Calculated properties

Task: estimate the PBE result for SnZrPb2O6 (#99) (at 7.5 GPa) (remark: doubtful: it includes the strain energy of another functional's geometry).
Answer: enthalpy with the Fm-3m phase taken as zero -4.65 meV per atom

Experimentally, unstrained NiGe (Pnma) has a volume of 13.40 Å³/atom (diffraction).
Q: What does PBE give for orthorhombic NiGe (uniaxial strain ∥ [100]: +1.6%)?
A: The volume per atom is 13.8 Å³ per atom.

Task: estimate the PBE result for hcp Ru (P63/mmc) (-0.8% biaxial strain in the (10-10) plane).
Answer: density of states N(E) averaged over approximately EF ± 0.2 eV 0.801 states/eV per atom, average electron speed at the Fermi level 6.772 10⁵ m/s, ΔE vs. the undeformed cell 3.685 meV per atom and mean in-plane stress (negative in compression) -5.394 GPa

Task: estimate the SCAN result for rhombohedral NbKO3.
Answer: average electron effective mass 0.81 m_0

Q: What does PBE+D3(BJ) give for γ-InSe (#160) (uniaxial strain ∥ [11-20]: +1.5%)?
A: The volume per atom is 29.5 Å³ per atom.

Q: What does PBEsol give for SnHfO4 (#115) (constrained to the HfTiO4 lattice)?
A: The average electron effective mass is 0.32 m_0.

Experimentally, LaH2 (Fm-3m) has a bulk modulus of 66.7 GPa (at room temperature, by high-pressure x-ray diffraction).
Task: estimate the r2SCAN result for fluorite-type LaH2 (Fm-3m).
Answer: bulk modulus 64 GPa

Q: What does r2SCAN give for ZrSeS (#156) (constrained to the SnSeS lattice)?
A: The directionally averaged hole effective mass (harmonic mean) is 0.348 m_0.

Q: What does PBEsol give for ordered SnS0.5Se0.5 (#166) (R-3m atomic arrangement with 50% mixed pairs)?
A: The a is 4.137 Å, the lattice constant c is 80.85 Å, the ρ_calc is 5.795 g cm⁻³ and the mean nearest-neighbour distance is 2.902 Å.

Q: What does r2SCAN give for MgSr2TeO6 (P4/mmm)?
A: The heat of formation is -2.30 eV per atom.

Task: estimate the PBEsol result for In2BaP2 (#194).
Answer: GH 33.36 GPa, VRH-averaged elastic modulus E 82.88 GPa, c11 97.57 GPa, c12 30.31 GPa, c13 31.13 GPa and c33 101.6 GPa

Experiment gives FeRh (Pm-3m) a Young's modulus of 170 GPa (measured Young's modulus).
Q: What does PBEsol give for B2 FeRh?
A: The density of states N(E) averaged over approximately EF ± 0.2 eV is 1.022 states/eV per atom, the average electron speed at the Fermi level is 3.032 10⁵ m/s, the spin polarization near the Fermi level is -72.95 %, the GH is 87.65 GPa, the VRH-averaged elastic modulus E is 232.8 GPa and the c11 is 294.2 GPa.

Q: What does PBE give for PbSi5 (P3m1)?
A: The volume per atom is 23.3 Å³ per atom.

Task: estimate the optB88-vdW result for HfZrS2Se2 (P-3m1) (remark: doubtful: it includes the strain energy of another functional's geometry).
Answer: heat of formation -1.66 eV per atom

Task: estimate the r2SCAN result for ZrVC2 (#123) (constrained to the HfZrC2 lattice).
Answer: density of states N(E) averaged over approximately EF ± 0.2 eV 0.498 states/eV per atom, average electron speed at the Fermi level 3.463 10⁵ m/s, spin polarization near the Fermi level 63.78 % and largest single-site spin moment (m_max) 0.993 Bohr magnetons

Experimentally, unstrained LiCl (NaCl structure, Fm-3m) has a band gap of 9.5 eV (approximate value).
Q: What does GW (G0W0 from PBE) give for B1 LiCl (-2% equibiaxial strain in (110))?
A: The calculated minimum direct energy gap is 9.271 eV.

Q: What does Stillinger-Weber (force field) give for Hg4Zn4S5Se3 (Cm)?
A: The bulk modulus is 69 GPa.

Task: estimate the SCAN result for ordered AlSb0.25As0.75 (#215) (uniaxial strain ∥ [001]: +3%).
Answer: average electron effective mass 0.16 m_0

Task: estimate the LDA result for ZnHgMgTe3 (#44) (uniaxial strain ∥ [010]: +1%).
Answer: average electron effective mass 0.06 m_0

Q: What does r2SCAN give for WAlN2 (P3m1) (-1.5% biaxial strain in the (0001) plane)?
A: The density of states N(E) averaged over approximately EF ± 0.2 eV is 0.648 states/eV per atom and the average electron speed at the Fermi level is 2.427 10⁵ m/s.

Task: estimate the PBE+D3(BJ) result for BeBrCl (#55) (uniaxial strain ∥ [001]: -1%).
Answer: longest Br–neighbour distance in the first coordination sphere 2.184 Å and ⟨ε⊥⟩ 0.204 %

Q: What does PBE give for NbTiCAs (#160)?
A: The density of states N(E) averaged over approximately EF ± 0.2 eV is 0.369 states/eV per atom and the average electron speed at the Fermi level is 2.986 10⁵ m/s.

Q: What does PBE give for ordered In0.75Al0.25As (#6)?
A: The E − E(Cm order, 42% unlike pairs) is 5.119 meV per atom.

Task: estimate the PET-MAD-S 1.6+D3(BJ) (machine-learned potential) result for Ga2AlP3 (P3m1) (P3m1 order with 17% unlike pairs).
Answer: volume per atom 20.1 Å³ per atom